Simulation summary

| crystal | space group | case | functional | remark | result | observed |
|---|---|---|---|---|---|---|
| Cs4Tl2Rh2BrCl11 | #99 | dopants on mutually distant sites | hybrid DFT (HSE06) | - | computed largest energy gap near the Fermi level 2.554 eV; computed E_LUMO − E_HOMO 2.554 eV; pair binding energy (negative = bound) 0.031 eV | - |
| MgSc₄ZnO₈ | #160 | substitutional B impurity at the Zn site, 1 in 4 | DFT (r2SCAN) | - | computed largest energy gap near the Fermi level 4.514 eV; computed E_LUMO − E_HOMO 0.000 eV | - |
| Mg2ZrO4 | C2/m | neutral Mg vacancy, 42-atom cell | optB88-vdW | - | computed largest energy gap near the Fermi level 3.533 eV; computed E_LUMO − E_HOMO 0.279 eV | - |
| Be4CoAl | #216 | neutral beryllium on the aluminum site (Be_Al), calculated in a cell of 48 atoms | WC | - | computed largest energy gap near the Fermi level 0.355 eV; computed E_LUMO − E_HOMO 0.000 eV | - |
| black P | Cmce | Bi substituting for P, 1 in 24 | HSE06+D3(BJ) | - | computed largest energy gap near the Fermi level 0.499 eV; computed E_LUMO − E_HOMO 0.499 eV | undoped P (black phosphorus, Cmce): band gap = 0.3 eV (bulk) |
| Mg2FeTaO6 | #146 | ruthenium at the iron position (Ru_Fe), on 1 of 4 sublattice sites | r2SCAN+rVV10 | not the ground state | computed largest energy gap near the Fermi level 0.400 eV; computed E_LUMO − E_HOMO 0.400 eV | - |
| Sr2CoZnO2Se2 | #8 | neutral oxygen interstitial (O_i), calculated in a cell of 32 atoms | hybrid DFT (HSE06) | - | computed largest energy gap near the Fermi level 2.878 eV; computed E_LUMO − E_HOMO 2.878 eV; net μ_spin per cell 0.000 μ_B; highest spin moment of any atom 2.442 μ_B | - |
| GeSi13 | P1 | neutral Ge-on-Si antisite (site 4 of 7), 42-atom cell | DFT (r2SCAN) | - | computed largest energy gap near the Fermi level 0.743 eV; computed E_LUMO − E_HOMO 0.743 eV | - |
| K2YBiS4 | P2/m | Sb substituting for Bi, 1 in 4 | r2SCAN+SOC | - | computed largest energy gap near the Fermi level 1.728 eV; computed E_LUMO − E_HOMO 1.728 eV | - |
| Cd2Hg2ZnS5 | #119 | - | TASK | - | computed largest energy gap near the Fermi level 1.659 eV; computed E_LUMO − E_HOMO 1.659 eV | - |
| Cs2SrMnBr6 | #164 | - | PBE0 | - | computed largest energy gap near the Fermi level 5.237 eV; computed E_LUMO − E_HOMO 5.237 eV; highest spin moment of any atom 4.565 μ_B | - |
| Cs2CdI4 | #11 | aluminum at the cadmium position (Al_Cd), on 1 of 4 sublattice sites | DD-RSH-CAM | doubtful | computed largest energy gap near the Fermi level 2.582 eV | - |
| KCrS2 | R3m | Mg substituting for Cr, 1 in 7 | hybrid DFT (HSE06) | - | computed largest energy gap near the Fermi level 2.301 eV; computed E_LUMO − E_HOMO 0.000 eV; net μ_spin per cell 17 μ_B; highest spin moment of any atom 3.093 μ_B | - |
| LiInPb2O6 | #146 | - | DFT (r2SCAN) | - | computed largest energy gap near the Fermi level 0.932 eV; computed E_LUMO − E_HOMO 0.932 eV | - |
| thortveitite-type Sc2Ge2O7 | - | silver at the germanium position (Ag_Ge), on 1 of 6 sublattice sites | PBE0 | - | computed largest energy gap near the Fermi level 2.986 eV; computed E_LUMO − E_HOMO 2.695 eV; net μ_spin per cell 1 μ_B; highest spin moment of any atom 0.678 μ_B | - |
| Rb2NaAsF6 | Fm-3m | neutral As vacancy, 40-atom cell | sX-LDA | - | computed largest energy gap near the Fermi level 2.435 eV; computed E_LUMO − E_HOMO 1.881 eV; net μ_spin per cell 1 μ_B; highest spin moment of any atom 0.273 μ_B | - |
| benitoite-type BaSi4O9 | - | beryllium at the silicon position (Be_Si) (4-fold site), on 1 of 8 sublattice sites | evGW0@r2SCAN | - | computed largest energy gap near the Fermi level 3.071 eV; computed E_LUMO − E_HOMO 2.921 eV | - |
| Zr3GeO8 | #121 | rhenium at the zirconium position (Re_Zr) (4-fold site), on 1 of 12 sublattice sites | r2SCAN50 | doubtful | computed largest energy gap near the Fermi level 5.432 eV | - |
| ScTlTe2 | R-3m | - | hybrid DFT (HSE06) | - | computed largest energy gap near the Fermi level 0.661 eV; computed E_LUMO − E_HOMO 0.661 eV | - |
| Mg3Cd3Se2Te4 | P3m1 | Na substituting for Mg (site 2 of 3), 1 in 9 | DFT (r2SCAN) | - | computed largest energy gap near the Fermi level 1.566 eV; computed E_LUMO − E_HOMO 0.000 eV | - |
| CaNi4O8 | R-3m | - | PBEsol+U | doubtful | computed largest energy gap near the Fermi level 0.232 eV | - |
| Ga2Te5 | #87 | zinc at the gallium position (Zn_Ga), 6.25% Zn-doped | DFT (r2SCAN) | - | computed largest energy gap near the Fermi level 1.272 eV; computed E_LUMO − E_HOMO 0.000 eV | Ga2Te5 (I4/m): smallest direct gap = 1.36 eV (film, optical absorption corrected for scattering) |
| MgS | #136 | - | r2SCAN+SOC | - | computed largest energy gap near the Fermi level 4.071 eV; computed E_LUMO − E_HOMO 4.071 eV | - |
| chalcopyrite ZnGeP2 | #122 | - | DFT (LDA) | - | computed largest energy gap near the Fermi level 1.097 eV; computed E_LUMO − E_HOMO 1.097 eV | band gap = 2.0 eV (single crystal, absorption edge and electroreflectance) |
| Sc7NiI12 | #148 | neutral vacant scandium site (Va_Sc) (10-fold site), calculated in a cell of 40 atoms | hybrid DFT (HSE06) | doubtful | computed largest energy gap near the Fermi level 0.599 eV | - |
| NaScP2S6 | #43 | germanium at the phosphorus position (Ge_P), 12.5% Ge-doped | MS0 | - | computed largest energy gap near the Fermi level 2.589 eV; computed E_LUMO − E_HOMO 0.452 eV | - |
| ScGeSb3Te7 | P3m1 | - | hybrid DFT (HSE06) | - | computed largest energy gap near the Fermi level 0.600 eV; computed E_LUMO − E_HOMO 0.600 eV | - |
| GaAl2AsSb2 | #8 | neutral antimony on the aluminum site (Sb_Al) (next to 1 As and 3 Sb), calculated in a cell of 36 atoms | ωB97X | doubtful | computed largest energy gap near the Fermi level 4.012 eV | - |
| Pb3SnS4 | #38 | neutral sulfur on the lead site (S_Pb) (site 1 of 2), calculated in a cell of 24 atoms | PBE0 | doubtful | computed largest energy gap near the Fermi level 1.196 eV; computed E_LUMO − E_HOMO 1.196 eV | - |
| Ga2AlP3 | P-4m2 | neutral Al-on-Ga antisite (site 2 of 3), 48-atom cell | hybrid DFT (HSE06) | - | computed largest energy gap near the Fermi level 2.280 eV; computed E_LUMO − E_HOMO 2.280 eV | - |
| LiNbO3 | #6 | - | r2SCANh | - | computed largest energy gap near the Fermi level 3.202 eV; computed E_LUMO − E_HOMO 3.202 eV | LiNbO3 (trigonal, R3c): band gap = 4.0 eV |
| Y2CN2O2 | #194 | aluminum at the carbon position (Al_C), on 1 of 6 sublattice sites | optB88-vdW | - | computed largest energy gap near the Fermi level 2.686 eV; computed E_LUMO − E_HOMO 0.000 eV | - |